Al2Au2Mg2Sr in R-3m, rhombohedral by PET-MAD-S 1.6 (machine-learned potential) -> atomic volume 22.2 A^3/atom
In2PdRh in Fm-3m, cubic by DFT-r2SCAN -> atomic volume 16.9 A^3/atom
SnPd2La2 in P4/mbm, tetragonal by DFT-r2SCAN -> atomic volume 24.8 A^3/atom
chalcostibite CuSbS2, -2.4% uniaxial strain along [010] by DFT-r2SCAN -> atomic volume 20.7 A^3/atom [lab value: unstrained CuSbS2 (Pnma): volume 20.69 Å³/atom (diffraction)]
PtNi3Si2 in P-6m2, at 3 GPa by DFT-r2SCAN -> atomic volume 11.7 A^3/atom
ordered Sn0.75Ge0.25Se in P2/c, monoclinic by MACE-MPA-0 (machine-learned potential) -> atomic volume 26.4 A^3/atom
ordered In0.625Ga0.375P0.5As0.5 in Cm, monoclinic by SevenNet-0 (machine-learned potential) -> atomic volume 25.5 A^3/atom
KSrAs in P4/nmm by AM05 -> atomic volume 37.5 A^3/atom
ordered NaSe0.5S0.5 in P63mc, hexagonal, -0.8% biaxial strain in the (10-10) plane by DFT-r2SCAN -> atomic volume 23.2 A^3/atom
AgMo4 in I4/m, tetragonal by DFT (LDA) -> atomic volume 15.4 A^3/atom
FeCaOTe in P21/m, monoclinic, -1% biaxial strain in the (001) plane by DFT-r2SCAN -> atomic volume 20.2 A^3/atom
Al4Ga2CdLa in P4/mmm, tetragonal by vdW-DF-C09 -> atomic volume 20.6 A^3/atom